Crystal & Space group & System & observed & Functional & Result \\
\hline
InAl$_{2}$N$_{3}$ & P-3m1 & +3% strain along the [1-100] axis, no transverse cell relaxation & - & B3LYP & theoretical direct gap E$_{g}$,dir 4.264 eV \\
Pd$_{2}$InGa & Fm-3m & - & - & SevenNet-0 (machine-learned potential) & heat of formation -0.53 eV/atom \\
Mg$_{2}$Cd$_{2}$HgSe$_{5}$ & Imm2 & - & - & r²SCAN & static dielectric constant 10.3 \\
orthorhombic magnesium silicon nitride & - & ε$_{biax}$ = +1.6% in the (001) plane, all other strains zero & MgSiN2 (Pna21): smallest direct gap = 6.35 eV (film, optical transmittance) & HSE06 & theoretical direct gap E$_{g}$,dir 5.674 eV \\